{"formula": "Mg2SeTe", "sg": "R3m", "xc": "SCAN", "volume per atom [Å3/atom]": 29.6}
{"formula": "tetragonal HfNiSi2", "sg": "P4/mmm", "xc": "PBEsol", "volume per atom [Å3/atom]": 14.0}
{"formula": "hexagonal N2TaV", "sg": "P-6m2", "xc": "PBE", "volume per atom [Å3/atom]": 9.9}
{"formula": "monoclinic OP2SiTi", "sg": "Cc", "xc": "PBE", "volume per atom [Å3/atom]": 19.6}
{"formula": "Sr2HfZrO6", "sg": "I4/m", "case": "-0.5% biaxial strain in the (001) plane", "xc": "CHGNet 0.3.0 (machine-learned potential)", "volume per atom [Å3/atom]": 14.0}
{"formula": "ScBN2", "sg": "P-6m2", "xc": "rev-vdW-DF2", "volume per atom [Å3/atom]": 10.2}
{"formula": "tetragonal LiSb", "sg": "P4/mmm", "xc": "LDA", "volume per atom [Å3/atom]": 20.4}
{"formula": "trigonal AlGaP2", "sg": "P3m1", "xc": "PET-OMAD-S (machine-learned potential)", "volume per atom [Å3/atom]": 20.3}
{"formula": "rhombohedral B3P4Sc", "sg": "R3m", "case": "under an applied pressure of 3 GPa", "xc": "GFN1-xTB (tight binding)", "volume per atom [Å3/atom]": 13.4}
{"formula": "cubic lead selenide", "sg": "F-43m", "xc": "PBE", "volume per atom [Å3/atom]": 41.4, "measured": "PbSe (Fm-3m): volume 28.67 Å³/atom (298 K, diffraction)"}
{"formula": "orthorhombic Cu5NiSn2", "sg": "Pmm2", "case": "[001] axis strained uniaxially by +2.4%", "xc": "LDA", "volume per atom [Å3/atom]": 13.3}
{"formula": "tetragonal rutile tin dioxide", "xc": "PBEsol", "volume per atom [Å3/atom]": 12.1, "measured": "volume 11.92 Å³/atom (diffraction)"}